Calculated properties

| crystal | space group | method | result | measured |
|---|---|---|---|---|
| scheelite-type europium(II) molybdate | - | r2SCAN | density 6.22 g/cm³; energy above competing phases -117 meV/atom; cohesive energy 5.97 eV/atom | - |
| Ni2Hf | I4/mmm | r2SCAN | volume 13.8 Å³/atom | Ni2Hf (Fd-3m): volume 13.72 Å³/atom (diffraction) |
| SnP2Se6 | R3 | HSE06 with spin-orbit coupling where it matters, at 300 K | density-of-states mass of the holes in HSE06 2.96 mₑ | - |
| MoNb4Se2S2 | C2/m | r2SCAN | density 7.21 g/cm³; energy above competing phases 117 meV/atom; cohesive energy 5.53 eV/atom; states at Fermi level 0.44 per eV per atom | - |
| Ga4AuNi | P4/mmm | r2SCAN | volume 16.7 Å³/atom | - |
| Hg2ZnSe3 | Imm2 | HSE06 | theoretical band gap 0.47 eV | - |
| VMg3O4 | Pm-3m | derived from Berry phases for the Born charges (r²SCAN+U) | largest principal Born charge of V 1.81 e | - |
| GeH4 | P212121 | r²SCAN+D4 | density 1.91 g/cm³; energy above competing phases 99 meV/atom | - |